Calculated properties

* AlGeO3 (space group P-3, #147): G₀W₀@r2SCAN, with spin-orbit coupling where it matters, at 300 K DOS mass of holes mdh from G0W0 quasiparticle bands 1.91 m_e
* orthorhombic SrZrO3 (space group Pnma, #62): DFT-r2SCAN E_f -3.59 eV/atom [experiment: formation enthalpy = -1768 kJ/mol (orthorhombic perovskite, powder, 298.15 K, emf third-law analysis combined with binary oxide data)]
* YWB4 (space group Pbam, #55): DFT-HSE06 cell volume per atom 10.5 Å³ per atom
* HgZn2Se3 (space group Cmc2_1, #36): DFT-r2SCAN theoretical density 6.35 g/cm^3, energy relative to competing phases 10 meV/atom, cohesive energy Ec 2.48 eV/atom
* PtSbAs (space group P2_13, #198), temperature: 300: DFT-r2SCAN r2SCAN Boltzmann-transport lattice thermal conductivity κl along the best-conducting direction at 300 K 17.99 W/mK, isotopically pure average lattice thermal conductivity at 300 K (r2SCAN, BTE) 18.13 W/mK, Γ_4ph/Γ_total of heat-carrying phonons at 300 K (r2SCAN, BTE) 2.7 %, phonon mean-free-path at a normalised accumulated thermal conductivity of 0.5 at 300 K (Peierls–Boltzmann equation, r²SCAN) 140.7 nm, lattice thermal conductivity κa at 300 K from r2SCAN BTE calculations 17.99 W/mK, κ_lat,b (300 K, BTE, r2SCAN) 17.99 W/mK
* Li4CuAgSb2 (space group P-4m2): r2SCAN+rVV10 bulk modulus B 56 GPa
* TaWN2 (space group P6_3/mmc, #194): DFT-r2SCAN shear elastic modulus 266 GPa, Young's modulus of elasticity 647 GPa
* ZnS (space group P63mc), temperature: 300: Boltzmann equation in PET-MAD, on a structure that the potential relaxed and DFT didn't coherence (tunnelling) conductivity normalised to total κL at 300 K (BTE, MLIP force constants) 0.18 %, proportion of heat-carrying phonon scattering due to 4-phonon interactions at 300 K (Peierls-Boltzmann equation, machine-learning force field) 22.0 %, phonon MFP at 50% of cumulative κL at 300 K from the Boltzmann transport equation with an MLIP 435.6 nm, lattice thermal conductivity κa at 300 K (Boltzmann transport, ML potential) 41.71 W/mK, MLIP-BTE κl ∥ b at 300 K 41.71 W/mK, c-axis phonon thermal conductivity κph at T = 300 K (Boltzmann transport equation, MLFF) 42.37 W/mK [experiment: ZnS (cubic, F-43m): thermal conductivity = 27 W/(m K) (single crystal, undoped); ZnS (wurtzite, P63mc): thermal conductivity = 27 W/(m K) (in the basal plane)]
* In2TaNbO6 (space group R3, #146): DFT-HSE06 computed smallest direct band-gap energy Eg,dir 2.63 eV, computed fundamental gap including spin–orbit effects 2.18 eV, theoretical density 5.25 g/cm^3, energy relative to competing phases 61 meV/atom
* alpha-V2O5: DD-RSH-CAM computed smallest vertical gap relative to the band gap Eg, both from DD-RSH-CAM 0.34 eV
* TlRaO3 (space group I4/mcm, #140): DFT-r2SCAN bulk modulus B 88 GPa
* LiGaGe2N4 (space group Pmn2_1, #31): DFT-r2SCAN lattice thermal conductivity κa at 300 K from r2SCAN BTE calculations 71.79 W/mK, κ_lat,b (300 K, BTE, r2SCAN) 55.16 W/mK, c-axis κ_lat at 300 K from first-principles Boltzmann transport (r²SCAN) 75.02 W/mK, phonon mean-free-path at a normalised accumulated thermal conductivity of 0.5 at 300 K (Peierls–Boltzmann equation, r²SCAN) 324.8 nm, isotopically pure average lattice thermal conductivity at 300 K (r2SCAN, BTE) 74.68 W/mK, Γ_4ph/Γ_total of heat-carrying phonons at 300 K (r2SCAN, BTE) 1.9 %
* Ag3Mg2In3S8 (space group R-3m, #166): DFT-r2SCAN E_f -0.80 eV/atom
* PdO2 (space group Fd-3m, #227): DFT-r2SCAN cell volume per atom 13.1 Å³ per atom
* CsBaSb (space group P-43m, #215): DFT-r2SCAN magnetic moment 0.00 μB/atom
* Co3AlO6 (space group Pc): DFT-r2SCAN E_f -1.81 eV/atom
* Sc2Mg6N (space group P-3m1): DFT-r2SCAN theoretical density 2.25 g/cm^3, energy relative to competing phases 13 meV/atom, cohesive energy Ec 3.06 eV/atom, total DOS at the Fermi energy 0.43 per eV per atom
* SOF2 (111) surface (space group P2_1, #4): r2SCAN+rVV10 γ_surf 0.19 J/m2
* HfMnB4 (space group Cmmm, #65): r2SCAN+DMFT at 600 K with a fixed double counting sensitivity of the electrical resistivity to a factor-of-ten decrease in the assumed scattering rate 82 %
* Fr2GeO3 (space group Cmce, #64): DFT-PBEsol magnetic moment 0.00 μB/atom
* TaMo2 (space group P-3m1), (10-12) surface: DFT-r2SCAN γ_surf 3.19 J/m2
* TiMoRe2 (space group P4/mmm, #123): DFT-r2SCAN ωp,mid/ωp,max (principal values) 1, solar-weighted absorptance of a planar surface 37 %, light transmittance τv of a layer of thickness 10 nm under daylight illumination 15 %, LSPR quality factor −ε′/ε″ (λ = 633 nm) 0.00, R(633 nm) 61 %, polarised reflectance contrast ΔR at 633 nm 3 points
* KCaVO4 (space group P21/c): DFT-HSE06 cell volume per atom 21.6 Å³ per atom
* Sm2Zn(SO4)2(TeO3)2 (space group P-1, #2): DFT-r2SCAN E_f -2.07 eV/atom
* LuHfCN (space group P4/mmm): DFT-HSE06 computed bandgap energy 0.00 eV
* Sr3Al2O6 (010) surface (space group P2_1/c, #14): DFT-r2SCAN γ_surf 0.99 J/m2
* Ba2Gd2O5 (space group P4mm), (101) surface: DFT-r2SCAN γ_surf 0.66 J/m2
* HgBe4Te5 (space group I-4m2, #119), temperature: 300: DFT-r2SCAN c-axis κ_lat at 300 K from first-principles Boltzmann transport (r²SCAN) 1.40 W/mK
* NiZnAl4 (space group P4/mmm), (101) surface, no spin: DFT-r2SCAN electron work function 4.15 eV
* Lu2CrTaO7 (space group Imma, #74): r2SCAN+U E_f -3.36 eV/atom
* YCdSbTe (space group P3m1, #156), temperature: 900, bands: hse06, carriers: holes, doping: 19: r2SCAN's bands fitted to HSE06's (with spin-orbit coupling) E_CBM − E_VBM of the bands used (HSE06+SOC) 0.84 eV
* V5MoGe2 (space group P-4m2): PBEsol with the coupling to phonons electronic specific heat coefficient γ 64.30 mJ/(mol K²)